Calculated properties

## Cd3STe2 (space group P-3m1)
PBE results
E<sub>f</sub>: -0.31 eV per atom

## ordered ZnSe<sub>0.75</sub>Te<sub>0.25</sub> (space group P3m1)
PBEsol results
E<sub>f</sub>: -0.58 eV per atom

## La<sub>2</sub>ScTiO<sub>6</sub> (space group P4/mmm)
PBE results
remark: doubtful: it includes the strain energy of another functional's geometry
E<sub>f</sub>: -3.35 eV per atom

## ZrAgTeSe (space group R3m)
LAK results
remark: doubtful: it includes the strain energy of another functional's geometry
E<sub>f</sub>: -0.62 eV per atom

## MnCd (space group Pm-3m)
MACE-MPA-0 (machine-learned potential) results
remark: not the ground state
E<sub>f</sub>: 0.27 eV per atom

## YbPbSe<sub>2</sub> (space group R-3m)
TPSS results
remark: doubtful: it includes the strain energy of another functional's geometry
E<sub>f</sub>: -1.38 eV per atom

## B2 CoTi
PW91 results
E<sub>f</sub>: -0.41 eV per atom
lab value: formation enthalpy = -82.6 kJ/mol (298 K, direct synthesis calorimetry)

## Co<sub>3</sub>Ni<sub>2</sub>Si<sub>10</sub> (space group I4/mmm)
PET-OMat-S (machine-learned potential) results
E<sub>f</sub>: -0.44 eV per atom

## GaScO<sub>3</sub> (space group R32)
r2SCAN results
remark: doubtful: it includes the strain energy of another functional's geometry
E<sub>f</sub>: -2.91 eV per atom

## LaSi6 (space group P4/nbm)
PBEsol results
E<sub>f</sub>: -0.06 eV per atom

## PbCaTi<sub>2</sub>O<sub>6</sub> (space group P4/mmm)
r2SCAN results
E<sub>f</sub>: -2.95 eV per atom

## LiPd<sub>4</sub>HgAl<sub>2</sub> (space group R-3m)
PET-OMat-S (machine-learned potential) results
E<sub>f</sub>: -0.63 eV per atom